Simulation summary

According to r²SCAN, the 121Sb Mössbauer effect in monoclinic Gd₃SbO₃ (space group C2/m) has an isomer shift against InSb (Sb) of 1.37 mm/s, a quadrupole coupling (Sb) of -1.41 mm/s, a field gradient Vzz (Sb) of 3.22 ×10²¹ V/m² and a field gradient's asymmetry (Sb) of 0.80.

At the r²SCAN level, Fr2MgFe(CN)6 (space group Fm-3m) shows a mean Bader basin volume (Fr) of 42.8 Å³, a mean Bader basin volume (Mg) of 4.8 Å³, a mean Bader basin volume (Fe) of 7.8 Å³, a mean Bader basin volume (C) of 10.1 Å³ and a mean Bader basin volume (N) of 20.5 Å³.

According to r2SCAN shifted to the HSE06 gap, rhombohedral BiMg₂AlO₆ (bismuth magnesium aluminum oxide) (space group R3) has a refractive index at long wavelengths of 2.02, an electronic permittivity of 4.09, a refractive index at 589 nm of 2.11, a birefringence at long wavelengths of 0.012, a birefringence at 589 nm of 0.003 and a Abbe number of 14.

According to r²SCAN, orthorhombic CuPdGaO₄ (copper palladium gallium oxide) (space group Imma) has a calculated least direct gap of 0.43 eV.

According to r²SCAN, Mg3Ag2Al4 (space group C2/m) has a nearest neighbours (Ag–Al) of 2.64 Å, a nearest neighbours (Al–Al) of 2.68 Å and a nearest neighbours (Mg–Ag) of 2.84 Å.

At the r2SCAN+U level, Na3NpF7 (space group Cm) shows a volume of 15 Å³/atom.

According to r²SCAN, tetragonal Sc-Pt-Cu compound ScPt₂Cu (space group P4/mmm) has a reflectance (450 nm) of 61 %, a reflectance (550 nm) of 60 %, a reflectance (633 nm) of 64 % and a reflectance (650 nm) of 64 %.

At the HSE06 level, orthorhombic CsTiVF₆ (cesium titanium vanadium fluoride) (space group Imma) shows a calculated band gap of 1.7 eV.

At the r²SCAN level, tetragonal Ba₅In₂As (barium indium arsenide) (space group I4/mcm) shows an electrons outside the atoms per formula unit of 0.09.

At the r²SCAN level, RhPdZnGa (space group P4mm) shows an electrons per atom (filled shells, Ga 4s) of 1.1, a band centre from the Fermi level (filled shells, Ga 4s) of -7.99 eV, an electrons per atom (filled shells, Ga 4p) of 2.3 and a band centre from the Fermi level (filled shells, Ga 4p) of -4.59 eV.

According to r2SCAN+rVV10, Tl3Tm2SbS6 (space group C2/m) has an electron density of states mass of 0.39 m_e, an effective density of conduction states at 300 K of 6.2e+18 per cm³, a distance to the next conduction band of 1.08 eV, a hole mass of 0.51 m_e, a hole density of states mass of 0.52 m_e and an effective density of valence states at 300 K of 9.4e+18 per cm³.

According to r2SCAN+rVV10 shifted to the HSE06 gap, hexagonal MoS₂ (molybdenum sulfide) (space group P6₃/mmc) has a refractive index at 589 nm (across c) of 4.66 and a refractive index at 589 nm (along c) of 2.87. Measurements on it find a refractive index of 4.07 (layered, uniaxial, at 1550 nm, in the basal plane, spectroscopic ellipsometry) and a refractive index of 4.7 (molybdenite, at 589.3 nm).